Within DFT-r2SCAN, Be4TeO3 (Amm2) is found to have a ΔH_f of -1.68 eV atom⁻¹.

hafnium titanate (HfTiO4) (I-4m2, No. 119) was studied in MACE-MPA-0 (machine-learned potential), where its ΔH_f equals -3.46 eV atom⁻¹. Measurements on HfTiO4 (orthorhombic alpha-PbO2 type, disordered, Pbcn) find a formation enthalpy of -2034 kJ/mol (powder, 298 K, oxide-melt solution calorimetry with tabulated oxide enthalpies).

Within r²SCAN+rVV10, Ti8Ni2AgPd (I4/mmm, No. 139) is found to have a ΔH_f of -0.27 eV atom⁻¹.

CdZnSSe (Cm, No. 8) was studied in TM (remark: doubtful: it includes the strain energy of another functional's geometry), where its ΔH_f equals -0.59 eV atom⁻¹.

Within PET-OMAD-S+D3(BJ) (machine-learned potential), W2MoS5Se (Cm) is found to have a ΔH_f of -0.98 eV atom⁻¹.

Within DFT-r2SCAN, ZrAuCl6 (P-1, No. 2) (remark: doubtful: it includes the strain energy of another functional's geometry) is found to have a ΔH_f of -1.37 eV atom⁻¹.

Within DFT-HSE06, chalcopyrite copper aluminum diselenide is found to have a ΔH_f of -0.81 eV atom⁻¹.

In3Al2As3Sb2 (R3m, No. 160) was studied in DFT (LDA) (remark: doubtful: it includes the strain energy of another functional's geometry), where its ΔH_f equals -0.19 eV atom⁻¹.